Computed values

HfTiO<sub>4</sub> in C2/m, #12; DFT-HSE06; theoretical direct gap E<sub>g</sub>,dir 4.524 eV
Li<sub>2</sub>H<sub>2</sub>SeO<sub>5</sub> in P2<sub>1</sub>, #4; HSE06@PBE; theoretical direct gap E<sub>g</sub>,dir 6.251 eV
Ge<sub>2</sub>Si<sub>3</sub> in Imm2, #44, uniaxial strain ε = -0.5% along [001]; DFT-PBEsol; theoretical direct gap E<sub>g</sub>,dir 0.262 eV
antifluorite K2Se in Fm-3m; GW (G0W0@LDA); theoretical direct gap E<sub>g</sub>,dir 3.673 eV
cubic perovskite RbMgF<sub>3</sub>; LAK; theoretical direct gap E<sub>g</sub>,dir 8.554 eV
Al<sub>2</sub>NP in P3m1, #156; DFT-HSE06; theoretical direct gap E<sub>g</sub>,dir 0.214 eV
KLaHf<sub>2</sub>O<sub>6</sub> in Pmm2, #25, keeping the KLaTi<sub>2</sub>O<sub>6</sub> lattice; DFT (LDA); theoretical direct gap E<sub>g</sub>,dir 3.524 eV
AsCaNbO₆ in P312; HSE06@PBE; theoretical direct gap E<sub>g</sub>,dir 4.290 eV
BeSnAs<sub>2</sub> in R3m, #160; HSE03; theoretical direct gap E<sub>g</sub>,dir 0.510 eV
BAlP<sub>2</sub> in P3m1, #156; GW (G0W0@PBEsol); theoretical direct gap E<sub>g</sub>,dir 1.971 eV
KAgGeF<sub>6</sub> in F-43m, #216; PBE0@PBE; theoretical direct gap E<sub>g</sub>,dir 5.132 eV
α-LiAlO<sub>2</sub> in R-3m, #166, uniaxial strain ε = -1% along [0001]; GW (G0W0@PBE); theoretical direct gap E<sub>g</sub>,dir 9.114 eV
Zn<sub>4</sub>S<sub>3</sub>Se in Pm, #6, uniaxial strain ε = -0.75% along [001]; HSE06@PBE; theoretical direct gap E<sub>g</sub>,dir 2.952 eV
Zr<sub>3</sub>GeO<sub>8</sub> in I-42m, #121; DFT-PBE; theoretical direct gap E<sub>g</sub>,dir 4.267 eV
Hf<sub>2</sub>SnGeO<sub>8</sub> in Immm, #71; DFT (LDA); theoretical direct gap E<sub>g</sub>,dir 1.717 eV
HfSnCl<sub>8</sub> in P2, #3; DFT-HSE06; theoretical direct gap E<sub>g</sub>,dir 3.740 eV
In<sub>3</sub>AlO<sub>6</sub> in R3, #146, -1.6% isotropic strain within the (0001) plane; HSE06@PBE; theoretical direct gap E<sub>g</sub>,dir 3.748 eV
ZrSiO4 in Cmmm; PBE0; theoretical direct gap E<sub>g</sub>,dir 3.795 eV
MoSSe in P-6m2, #187, -2% isotropic strain within the (0001) plane; PBE0; theoretical direct gap E<sub>g</sub>,dir 2.285 eV
InGaAl2O6 in Cm; DFT-PBE; theoretical direct gap E<sub>g</sub>,dir 2.007 eV
zinc-blende CdTe in F-43m, +0.5% uniaxial strain along [111]; B3LYP; theoretical direct gap E<sub>g</sub>,dir 1.880 eV [measured: unstrained CdTe (zinc blende, F-43m): band gap = 1.5 eV]
Pb2ZrTiO6 in P4/mmm, at 12 GPa; HSE03; theoretical direct gap E<sub>g</sub>,dir 2.617 eV
Sr<sub>2</sub>HgMoO<sub>6</sub> in Fm-3m, #225, at 7.5 gigapascals; PBE0@PBE; theoretical direct gap E<sub>g</sub>,dir 4.151 eV
SnC<sub>2</sub>O<sub>6</sub> in C222, #21; MS2; theoretical direct gap E<sub>g</sub>,dir 2.749 eV
Ge<sub>5</sub>Si<sub>3</sub> in R3m, #160, uniaxial [0001] strain of +2.25%, laterally clamped; DFT (LDA); theoretical direct gap E<sub>g</sub>,dir 0.646 eV
orthorhombic SiSe<sub>2</sub>; r2SCAN+rVV10; theoretical direct gap E<sub>g</sub>,dir 2.262 eV
chalcopyrite AgInSe<sub>2</sub>; DFT-r2SCAN; theoretical direct gap E<sub>g</sub>,dir 0.327 eV [measured: band gap = 1.2 eV (chalcopyrite, direct)]
10H-SiC in P3m1, #156, +2.4% isotropic strain within the (0001) plane; DFT (LDA); theoretical direct gap E<sub>g</sub>,dir 3.037 eV [measured: unstrained SiC (cubic, F-43m): smallest direct gap = 6.0 eV (300 K)]
MgSnO<sub>2</sub> in Imma, #74, uniaxial [010] strain of +1.5%, laterally clamped; DFT (LDA); theoretical direct gap E<sub>g</sub>,dir 1.726 eV
LaScHf<sub>2</sub>O<sub>7</sub> in C2, #5, uniaxial strain ε = +0.8% along [010]; DFT-PBEsol; theoretical direct gap E<sub>g</sub>,dir 4.381 eV
fluorite CdF<sub>2</sub>, keeping the CaF<sub>2</sub> lattice; DFT-HSE06; theoretical direct gap E<sub>g</sub>,dir 5.297 eV [measured: unstrained CdF2 (Fm-3m): smallest direct gap = 8.7 eV]
In<sub>4</sub>AlBN<sub>6</sub> in P3m1, #156, at 16 gigapascals; HSE06@PBE; theoretical direct gap E<sub>g</sub>,dir 1.209 eV